formula, space group, case, method, remark, V/N [Å³ per atom], measured
Ni5Fe3, P2/m, -, PET-OMat-S (machine-learned potential), -, 11.1, -
Ag3Zr2, P4/nmm, -2% biaxial strain in the (100) plane, DFT (PBEsol), -, 18.6, -
In4NAs3, P3m1, -, vdW-DF, -, 27.9, -
MgCs2I3Cl, Immm, -, PBEsol+D3(BJ), -, 37.9, -
C15 Ni2Zr, -, -, TM, -, 13.7, volume 13.84 Å³/atom (diffraction)
Ga4N2AsSb, P3m1, -, DFT (PBEsol), -, 17.1, -
AuSnSb, F-43m, -, PET-OMat-S (machine-learned potential), -, 26.8, -
Cu2CoPt6W3, Cmmm, -, DFT (PBEsol), -, 14.2, -
hexagonal zinc telluride, P6_3mc, -1.5% uniaxial strain along [11-20], PET-OMat-S (machine-learned potential), -, 29.4, unstrained ZnTe (P63mc): volume 27.59 Å³/atom (diffraction)
β-manganese monoboride, -, +2% biaxial strain in the (100) plane, HSE06 hybrid DFT, doubtful: it relaxed to a cell whose proportions differ from the given one's by over 8%, 9.6, "unstrained MnB (Pnma): volume 8.59 Å³/atom (300 K, diffraction)"
In2Al3As3P2, R3m, at 1.5 GPa, DFT (PBEsol), -, 23.3, -
SnS, P3m1, -, DFT-LDA, doubtful: it relaxed to a cell whose proportions differ from the given one's by over 8%, 24.2, SnS (Pnma): volume 24.54 Å³/atom (diffraction)
In3GaAs2P2, Pmm2, -, HISS, -, 25.1, -
ordered Rb2S0.5Se0.5, P4/mmm, -, r2SCAN meta-GGA, -, 41.2, -
TaNbAu8, Cmmm, -, DFT (PBEsol), doubtful: it relaxed to a cell whose proportions differ from the given one's by over 8%, 17.0, -
CdCaSrAsSb, Cmc2_1, -, r2SCAN meta-GGA, -, 29.6, -